Simulation summary

HSE06 hybrid DFT run on AlBN2 (space group P3m1), (11-20) surface plane, film thickness 5.7 Å finished: calculated band gap = 3.4 eV
DFT-LDA run on indium metal (space group Cmce) finished: calculated band gap = 0.0 eV [expt.: In (I4/mmm): band gap = 0 eV (a metal, no gap)]